According to r2SCANh, Ba7CuAl17Se32 [P1] has a calculated band gap of 2.77 eV.

At the hybrid DFT (HSE06) level, RbSn2CN3H6Br6 [R3] shows a calculated band gap of 3.31 eV.

At the hybrid DFT (HSE06) level, Ti15Sn4TcO40 [P-1] shows a calculated band gap of 2.70 eV.

According to hybrid DFT (HSE06), CsScTe2 [P63/mmc] has a calculated band gap of 1.58 eV.

At the hybrid DFT (HSE06) level, Sr2BiAlO6 [P21/c] shows a calculated band gap of 2.47 eV.

At the DFT (r2SCAN) level, GaNb4S8 [R3m] shows a calculated band gap of 0.11 eV. Experimentally, GaNb4S8 (cubic lacunar spinel, F-43m) has a band gap of 0.13 eV (single crystal, 300 K, infrared reflectivity).

At the r2SCAN+rVV10 level, GdAgHg4Cd6Te6Se6 [P1] shows a calculated band gap of 0.35 eV.

At the DFT (r2SCAN) level, Y7Zr8N16 [R-3m] shows a calculated band gap of 0.00 eV.

According to GW (G₀W₀@r2SCAN), diindium triselenide [R3m] (start: r²SCAN) has a calculated band gap of 1.50 eV. As measured, In2Se3 (R3m) has a band gap of 1.4 eV (alpha, layered rhombohedral (3R), photoluminescence).

According to an optimally tuned hybrid with spin-orbit coupling, CdZn4S5 [I-4] has a calculated band gap of 3.64 eV. Experiment gives CdZn4S5 (alloy, F-43m) a band gap of 3.25 eV (film, 190 nm, optical absorption).

According to hybrid DFT (HSE06), RhSn12Ge3O31F [Fmm2] has a calculated band gap of 1.85 eV.

According to hybrid DFT (HSE06), SrCuScS3 [Cmcm] has a calculated band gap of 1.93 eV. As measured, it has a band gap of 2.24 eV (powder, diffuse reflectance).